ordered In0.25Al0.75P0.75As0.25 [No. 38], at 1 GPa by DD-RSH-CAM => calculated bandgap energy 1.59 eV
NiPSe3 [No. 12] by DFT-HSE06 (remark: not the ground state) => calculated bandgap energy 1.59 eV; vs experiment: optical gap = 1.2 eV
ordered BeS0.5Se0.5 [No. 122], +1.6% [100] uniaxial strain, lateral dimensions fixed by DFT-HSE06 => calculated bandgap energy 3.69 eV
YGeTe3 [No. 162], lattice parameters set to ScGeTe3 values by rVV10+SOC => calculated bandgap energy 0.00 eV
ordered HgS0.5Se0.25Te0.25 [No. 115] by DFT-HSE06 => calculated bandgap energy 0.00 eV
NbAs [No. 109], -1.2% (100) biaxial strain by DFT-HSE06 => calculated bandgap energy 0.00 eV; vs experiment: unstrained NbAs (I41md): band gap = 0 eV (a metal, no gap)
ScAlWO6 [No. 163] by N12 => calculated bandgap energy 2.46 eV
WNi2Al [No. 123] by DFT-PBEsol => calculated bandgap energy 0.00 eV
ZrPt2S3Se3 [No. 156] by DFT-r2SCAN => calculated bandgap energy 0.34 eV
ordered BeS0.5Te0.5 [No. 122] by DD-RSH-CAM => calculated bandgap energy 3.31 eV
ordered CsCd0.5Hg0.5Sb [No. 187], lattice parameters set to Rb2CdHgSb2 values by DFT-r2SCAN => calculated bandgap energy 0.00 eV
WTaAl2 [Cmmm], on the lattice of TiTaAl2 by DFT (LDA) => calculated bandgap energy 0.00 eV
Ti5VC3N3 [No. 156] by r2SCAN+SOC => calculated bandgap energy 0.00 eV
SbAlSe3 [R3m] by DD-RSH-CAM => calculated bandgap energy 0.98 eV
HfTa2W3C6 [No. 123], lattice parameters set to HfTa2Nb3C6 values by DFT-HSE06 => calculated bandgap energy 0.00 eV
MgIn2 [No. 155] by DFT (LDA) => calculated bandgap energy 0.00 eV
ordered Ge0.25Si0.75 [No. 115] by DFT-r2SCAN => calculated bandgap energy 0.56 eV
NaCaCO3F [No. 187] by DFT-HSE06 => calculated bandgap energy 5.64 eV
ordered In0.5Al0.5Sb [No. 65] by DFT-HSE06 => calculated bandgap energy 0.00 eV
Cu2GeTe3 [No. 44], under uniaxial strain of -1.5% in the [001] direction by HISS => calculated bandgap energy 0.00 eV
InGa5N5Sb [P3m1] by DFT-PBEsol => calculated bandgap energy 0.00 eV
SrCaI4 [P2/m], +1% biaxial strain in the (100) plane by rev-vdW-DF2 => calculated bandgap energy 3.41 eV
BeLi2Cl4 [No. 121], lattice parameters set to BeLi2Br4 values by HSEsol => calculated bandgap energy 6.88 eV
Lu2RuAgC [No. 123] by DFT-HSE06 => calculated bandgap energy 0.00 eV
ZrIrPtAu [Pmmm] by DFT-r2SCAN => calculated bandgap energy 0.00 eV
BeCdHg3Te5 [No. 1] by DFT-HSE06 => calculated bandgap energy 0.95 eV
TaW2Ti [No. 44] by HSEsol => calculated bandgap energy 0.00 eV
Hf4Nb4NiPd3 [No. 107] by DFT-r2SCAN => calculated bandgap energy 0.00 eV
zincblende ZnS by GLLB-SC => calculated bandgap energy 3.65 eV; vs experiment: band gap = 3.6 eV (β, 0 K)
C2BrNO [No. 2] by HSE06+D3 => calculated bandgap energy 4.57 eV
TiAu5 [No. 65], at 20 GPa by HSEsol => calculated bandgap energy 0.00 eV
BaAgZn2 [No. 225], lattice parameters set to BaMgZn2 values by DFT (LDA) => calculated bandgap energy 0.00 eV